[r2SCAN meta-GGA] ordered Mg0.2Zn0.8S0.8Se0.2 (R3m), neutral Zn vacancy (V_Zn) (site 3 of 4), 30-atom supercell (remark: doubtful: the moment doesn't fit the electron count, so bands are partly filled on this k-mesh): computed largest eigenvalue gap in the neighborhood of the Fermi level = 2.292 eV, computed occupied-unoccupied gap = 0.000 eV
[RPBE] In5AlN6 (indium aluminum nitride) (P3m1), neutral N vacancy (V_N) (site 4 of 6), 36-atom supercell: computed largest eigenvalue gap in the neighborhood of the Fermi level = 0.280 eV, computed occupied-unoccupied gap = 0.000 eV
[DFT (PBEsol)] ordered Cd0.75Zn0.25S (P-42m), neutral Cd vacancy (V_Cd) (site 2 of 2), biaxially strained by -0.5% in the (001) plane, cell of 32 atoms (remark: doubtful: the moment doesn't fit the electron count, so bands are partly filled on this k-mesh): computed largest eigenvalue gap in the neighborhood of the Fermi level = 1.269 eV, computed occupied-unoccupied gap = 0.000 eV
[PBE+D3(BJ)] WSSe (P-6m2), Te incorporated on the Se sublattice (Te_Se) (site 2 of 2), 1-in-16 replacement: computed largest eigenvalue gap in the neighborhood of the Fermi level = 0.535 eV, computed occupied-unoccupied gap = 0.535 eV; vs observed: WSSe (P3m1): optical gap 1.9 eV (film, 1 layer, 0 K, photoluminescence)